First-principles data

DFT (LDA) predicts that the (0001) surface of Mo3TlTe3 (P63/m) (9.2 Å film) has an E$_{vac}$ − E$_{VBM}$ of 4.79 eV.
RPBE gives a (001) slab of GeSiO$_4$ (#13) (7.0 Å thick layer) an E$_{vac}$ − E$_{VBM}$ of 7.08 eV.
DFT (LDA) gives a 2D slab of InS (#12) (5L) an E$_{vac}$ − E$_{VBM}$ of 5.70 eV.
DFT-PBEsol gives a (100) slab of GaAl$_4$As$_5$ (#44) (8.0 Å thick layer) an E$_{vac}$ − E$_{VBM}$ of 5.31 eV.
PBE+D3(BJ) predicts that a (11-20) slab of SnSiGe$_2$ (#160) (hydrogen-terminated film, 8.2 Å thick) has an E$_{vac}$ − E$_{VBM}$ of 4.43 eV.
DFT-PBEsol gives a (100) slab of BiSi$_2$NbO$_8$ (#119) (6.8 Å thick layer) an E$_{vac}$ − E$_{VBM}$ of 6.64 eV.
r2SCAN+rVV10 gives a 2D slab of Ge$_2$Sb$_4$Se$_3$Te$_5$ (#8) (1-layer-thick film) (remark: doubtful) an E$_{vac}$ − E$_{VBM}$ of 5.90 eV.
DFT (LDA) gives a (110) slab of chalcopyrite CuGaSe$_2$ (#122) (7.9 Å thick layer) an E$_{vac}$ − E$_{VBM}$ of 5.43 eV.
As measured, WS2 (R3m) has an ionisation energy of 5.74 eV (film, 1 layer). HSE06@PBE predicts that a 2D slab of 3R-WS$_2$ (3L) (remark: doubtful) has an E$_{vac}$ − E$_{VBM}$ of 5.20 eV.
DFT-PBE predicts that a (11-20) slab of Al$_2$PAs (#156) (4.0 Å thick layer) has an E$_{vac}$ − E$_{VBM}$ of 5.81 eV.
DFT (LDA) gives a 2D slab of PbSnO$_2$ (#129) (1-layer-thick film) (remark: doubtful) an E$_{vac}$ − E$_{VBM}$ of 5.99 eV.
DFT (LDA) gives a 2D slab of Hf$_2$SSe$_2$Te (#6) (2L) an E$_{vac}$ − E$_{VBM}$ of 5.18 eV.
Experiment gives SiO2 (amorphous) an ionisation energy of 9.4 eV. DFT-r2SCAN predicts that a (001) slab of moganite (SiO$_2$) (#15) (13.7 Å thick layer) has an E$_{vac}$ − E$_{VBM}$ of 7.03 eV.
HSE06@PBE gives a (001) slab of AlPO$_4$ (#4) (13.5 Å thick layer) an E$_{vac}$ − E$_{VBM}$ of 9.23 eV.
r2SCAN+D3(BJ) gives a 2D slab of Ga$_4$Se$_3$S (#8) (2L) (remark: doubtful) an E$_{vac}$ − E$_{VBM}$ of 5.71 eV.
DFT-r2SCAN predicts that the (11-20) surface of MgZnO2 (P3m1) (6.5 Å film) has an E$_{vac}$ − E$_{VBM}$ of 5.91 eV.
DFT-PBE predicts that a (100) slab of Mg$_5$Se$_2$Te$_3$ (#12) (18.3 Å thick layer) has an E$_{vac}$ − E$_{VBM}$ of 5.10 eV.
DFT-PBEsol predicts that a (11-20) slab of ScAlN$_2$ (#156) (5.0 Å thick layer) has an E$_{vac}$ − E$_{VBM}$ of 4.31 eV.
DFT-HSE06 predicts that the (100) surface of SrCaTi2O6 (I-42m) (5.4 Å film) has an E$_{vac}$ − E$_{VBM}$ of 6.60 eV.
r2SCAN+D3(BJ) predicts that a 2D slab of InAlS$_3$ (#8) (1-layer-thick film) (remark: doubtful) has an E$_{vac}$ − E$_{VBM}$ of 6.83 eV.
DFT-PBEsol gives a (10-10) slab of Sc$_2$GaN$_3$ (#164) (8.1 Å thick layer) an E$_{vac}$ − E$_{VBM}$ of 4.25 eV.
DFT (LDA) gives a sheet of SnGeS2 (Pmc21) (2 layers) (remark: doubtful) an E$_{vac}$ − E$_{VBM}$ of 4.42 eV.
PBE0@PBE predicts that a 2D slab of Mg$_2$SnBr$_6$ has an E$_{vac}$ − E$_{VBM}$ of 7.31 eV.
DFT-PBE predicts that a (11-20) slab of Mg$_2$PCl (#156) (7.9 Å thick layer) has an E$_{vac}$ − E$_{VBM}$ of 4.99 eV.
DFT-PBE predicts that a (100) slab of Pb$_5$Se$_3$Te$_2$ (#12) (12.9 Å thick layer) has an E$_{vac}$ − E$_{VBM}$ of 4.68 eV.
DFT-PBEsol gives a (001) film of Ba2SnO4 (about 13 Å thick, with Sr for the outermost Ba) an E$_{vac}$ − E$_{VBM}$ of 4.47 eV.
DFT-PBEsol predicts that a (010) slab of In$_3$GaN$_4$ (#8) (3.4 Å thick layer) has an E$_{vac}$ − E$_{VBM}$ of 5.45 eV.
HSE03 predicts that a (11-20) slab of In$_3$Al$_2$As$_5$ (#160) (8.4 Å thick layer) has an E$_{vac}$ − E$_{VBM}$ of 5.40 eV.
rev-vdW-DF2 gives a sheet of Zr2TiSe6 (C2/m) (1 layer) an E$_{vac}$ − E$_{VBM}$ of 5.52 eV.
HSE06@PBE gives a (110) slab of 3C-SiC (hydrogen-terminated film, 12.4 Å thick) an E$_{vac}$ − E$_{VBM}$ of 5.66 eV.
PBE0@PBE predicts that the (001) surface of YNbO4 (P2/c) (10.6 Å film) has an E$_{vac}$ − E$_{VBM}$ of 8.80 eV.
LAK gives a (11-20) slab of Cs$_2$PtC$_2$ (#164) (8.6 Å thick layer) an E$_{vac}$ − E$_{VBM}$ of 2.08 eV.